1. Ag2ZnGeS2Se2 [Fmm2]: PET-OMat-S (machine-learned potential) (remark: without LO-TO splitting) highest Γ-point phonon frequency 321 1/cm
2. MgCu2GeO4 [I-4]: GGA-PBEsol (remark: without LO-TO splitting) highest Γ-point phonon frequency 671 1/cm
3. ScIn2N3 [P-3m1], -1% biaxial strain in the (0001) plane: r²SCAN (remark: without LO-TO splitting) highest Γ-point phonon frequency 615 1/cm
4. Heusler TiCu2Al: r²SCAN (remark: without LO-TO splitting) highest Γ-point phonon frequency 298 1/cm
5. Mg2CdZnTe4 [P-42m]: r2SCAN+D3(BJ)-ATM (remark: without LO-TO splitting) highest Γ-point phonon frequency 268 1/cm
6. InBPSb [P21/m]: PET-OMat-S (machine-learned potential) (remark: without LO-TO splitting) highest Γ-point phonon frequency 831 1/cm
7. TiMnPb [P63/mmc]: MACE-MPA-0 (machine-learned potential) (remark: without LO-TO splitting) highest Γ-point phonon frequency 188 1/cm
8. Fe2SiGe [P4/mmm]: GGA-PBEsol (remark: without LO-TO splitting) highest Γ-point phonon frequency 349 1/cm
9. BaNiF6 [R-3m], +1% uniaxial strain along [1-100]: r²SCAN (remark: without LO-TO splitting) highest Γ-point phonon frequency 633 1/cm
10. Zn4S2SeTe [Pm], -0.8% uniaxial strain along [100]: r²SCAN (remark: without LO-TO splitting) highest Γ-point phonon frequency 313 1/cm
11. MnCo4Cd2In [Pmmm], on the lattice of MnCo4Al2In: GGA-PBEsol (remark: without LO-TO splitting) highest Γ-point phonon frequency 340 1/cm
12. Ag2CuNbTe4 [P-42m]: PET-OMAD-S (machine-learned potential) (remark: without LO-TO splitting) highest Γ-point phonon frequency 243 1/cm
13. KLiS [P-6m2]: PET-MAD-S 1.6+D3(BJ) (machine-learned potential) (remark: without LO-TO splitting) highest Γ-point phonon frequency 411 1/cm
14. Ga2SeS [P2/m]: r²SCAN (remark: without LO-TO splitting) highest Γ-point phonon frequency 368 1/cm [experiment: GaSe0.5S0.5 (alloy, layered hexagonal, P63/mmc): highest zone-centre phonon = 340 cm⁻¹ (Raman spectroscopy)]
15. Cd4SSe3 [Pm], +0.8% biaxial strain in the (001) plane: PET-OMat-S (machine-learned potential) (remark: without LO-TO splitting) highest Γ-point phonon frequency 242 1/cm
16. BaSrSc4S4Se4 [C222], at 4 GPa: GGA-PBEsol (remark: without LO-TO splitting) highest Γ-point phonon frequency 402 1/cm